{"compound": "ZrWN2", "space_group": "Pnma", "method": "r2SCAN", "magnetic moment [μB/atom]": 0.00}
{"compound": "Y2Mg2Ti", "space_group": "I4/mmm", "method": "PBEsol", "K0 [GPa]": 46}
{"compound": "Zn4BeS5", "space_group": "I-4", "method": "r²SCAN+rVV10", "magnetic moment [μB/atom]": 0.00}
{"compound": "Sr2TeF2", "space_group": "I4/mmm", "method": "derived from G0W0 from HSE06", "G0W0 correction to the HSE06 band gap [eV]": 1.10}
{"compound": "AgZnAl", "space_group": "P3m1", "method": "r2SCAN", "elastic shear modulus [GPa]": 21, "modulus of elasticity [GPa]": 59}
{"compound": "Ga2VSe4", "space_group": "P-3m1", "method": "r²SCAN+rVV10", "E_f [eV atom⁻¹]": -0.81}
{"compound": "GaRuO4", "space_group": "P2_1/c", "method": "r²SCAN+DMFT at 600 K", "magnetic-ion PDOS normalized to the total DOS at the poorer DMFT gap edge (0 when the gap is absent or determined by a wide band) [%]": 0.00}
{"compound": "BaSiN2", "space_group": "Cmce", "method": "r2SCAN", "computed band gap [eV]": 3.42, "observed": "optical gap = 4.1 eV (roughly, at an unstated temperature)"}
{"compound": "Mn2Pd3Sn", "space_group": "C2/m", "system": "(010) surface", "method": "r2SCAN", "surface energy [J m⁻²]": 1.26}
{"compound": "Hf2AlSi2", "space_group": "P4/mbm", "method": "r2SCAN", "E_f [eV atom⁻¹]": -0.57}
{"compound": "CuAlTeSe", "space_group": "I2_12_12_1", "system": "(101) surface", "method": "r²SCAN+rVV10", "surface energy [J m⁻²]": 0.57}
{"compound": "Al2SiSe", "space_group": "I-42d", "method": "r²SCAN+rVV10", "E_f [eV atom⁻¹]": -0.35}
{"compound": "MgMn2SnO6", "space_group": "R3", "method": "r²SCAN+U", "largest local moment [μB]": 4.05, "magnetization [T]": 0.86, "ferromagnetic stabilization energy relative to the lowest competing magnetic order [meV per magnetic atom]": 23}
{"compound": "Mn3Co4Si", "space_group": "I4/mmm", "method": "r2SCAN", "elastic shear modulus [GPa]": 127, "modulus of elasticity [GPa]": 319}
{"compound": "Na2MoF6", "space_group": "P-31m", "method": "r²SCAN+U", "E_f [eV atom⁻¹]": -2.92}
{"compound": "Li8Sb2Te", "space_group": "I4/mmm", "method": "r2SCAN", "volume per atom [Å³/atom]": 19.1}
{"compound": "LaGaSe2", "space_group": "Pm", "method": "HSE06", "computed band gap [eV]": 0.95}
{"compound": "Mn3Fe", "space_group": "Immm", "system": "(100) surface", "method": "r2SCAN", "surface energy [J m⁻²]": 1.81}
{"compound": "Zr3Te2S4", "space_group": "P3m1", "method": "HSE06", "computed band gap [eV]": 0.00}
{"compound": "Rb2GeTeO6", "space_group": "R3", "method": "the RPA on formation and cohesion (on r²SCAN's orbitals)", "E_f (RPA) [eV atom⁻¹]": -1.66}
{"compound": "Cs2Hg3I8", "space_group": "Cm", "system": "(010) surface", "method": "r2SCAN", "surface energy [J m⁻²]": 0.08}
{"compound": "Fe2InO4", "space_group": "C2/m", "method": "r2SCAN", "magnetic moment [μB/atom]": 0.00}
{"compound": "VTc2Ge", "space_group": "Fm-3m", "method": "r2SCAN", "E_f [eV atom⁻¹]": -0.37}
{"compound": "V3MoO6", "space_group": "Pna2_1", "method": "r²SCAN+U", "ρ [g/cm³]": 5.11, "signed distance to the hull of all other phases (positive above) [meV/atom]": 78}
{"compound": "RhZn5", "space_group": "Immm", "method": "r2SCAN", "elastic shear modulus [GPa]": 59, "modulus of elasticity [GPa]": 155}
{"compound": "Li2Ba2CeO5", "space_group": "C2/m", "method": "HSE06", "magnetic moment [μB/atom]": 0.00}
{"compound": "ScFe2Si2", "space_group": "I4/mmm", "system": "(116) surface", "method": "r2SCAN", "E_vac − EF [eV]": 4.32}
{"compound": "Ba4SnS5", "space_group": "I4", "method": "r²SCAN+rVV10", "E_f [eV atom⁻¹]": -2.04}
{"compound": "LiY6S8", "space_group": "Fm-3m", "method": "r2SCAN", "computed band gap [eV]": 0.00}
{"compound": "Cu3SbTe4", "space_group": "I-42m", "system": "(110) surface", "method": "r2SCAN", "surface energy [J m⁻²]": 0.30}
{"compound": "CaNi3Zn2", "space_group": "Cmmm", "system": "(201) surface, ISPIN = 1", "method": "r2SCAN", "surface energy [J m⁻²]": 1.47}
{"compound": "SrV2O5", "space_group": "Pmmn", "method": "G0W0 from HSE06", "minimum spin-conserving direct band gap (HSE06+G0W0) [eV]": 4.01, "spin splitting of the conduction band edge (HSE06+G0W0) [eV]": 0.00, "bandgap from single-shot GW on top of HSE06 [eV]": 3.96, "valence band edge spin splitting (HSE06+G0W0) [eV]": 0.00}